Formula	Space group	Method	Remark	Result	experiment
Sc4RhPt2Zn	R-3m	r²SCAN	-	unscreened intraband plasma energy 4.68 eV; minimum Drude plasma frequency over polarization directions 4.50 eV; lowest volume plasmon energy Ep 12.52 eV; −ε′/ε″ (633 nm) 0.56; solar absorptance of an opaque sample 40 %; luminous transmittance T_lum for a 10 nm thin film 50 %	-
SrAgAs	P2₁/m	r²SCAN	-	cell volume per atom 23.9 Å^3/atom	SrAgAs (P63/mmc): volume 24.55 Å³/atom (diffraction)
BaOsGa₃	Pm3̄m	r²SCAN	-	Ba 5p electron count per atom (filled states) 5.9; band center ε_5p − EF of occupied Ba states -14.29 eV; Os 5d electron count per atom (filled states) 7.2; band center ε_5d − EF of occupied Os states -3.37 eV; Ga 4s electron count per atom (filled states) 1.3; band center ε_4s − EF of occupied Ga states -6.79 eV	-
ZnZrTe₂	Amm2	r²SCAN	metallic, and in good metals electrons carry most of the heat	bulk/shear modulus ratio 1.77; longitudinal sound velocity 3.84 km s⁻¹; transverse speed of sound 2.18 km s⁻¹; mean sound velocity vm 2.42 km s⁻¹; θ_Debye 250 K; minimum lattice thermal conductivity κ_min 0.55 W/(m·K)	-
TaRh₂Au	Pmmn	r²SCAN	-	electronic density of states at the Fermi level N(EF) 0.54 per eV per atom	-
Zr₃Ni	P4/mmm	r²SCAN	-	average QTAIM atomic volume of Zr 19.4 Å^3; average QTAIM atomic volume of Ni 19.3 Å^3	-
Sr₄BiPt₄O₁₁	P1̄	HSE06	-	largest absolute integrated magnetization in any Pt atomic sphere 0.36 Bohr magnetons; largest absolute integrated magnetization in any O atomic sphere 0.13 Bohr magnetons	-
Sc4Ru3Sn	R-3m	r²SCAN	-	ε′(633 nm) -0.63; imaginary part of the dielectric function at 633 nm 14	-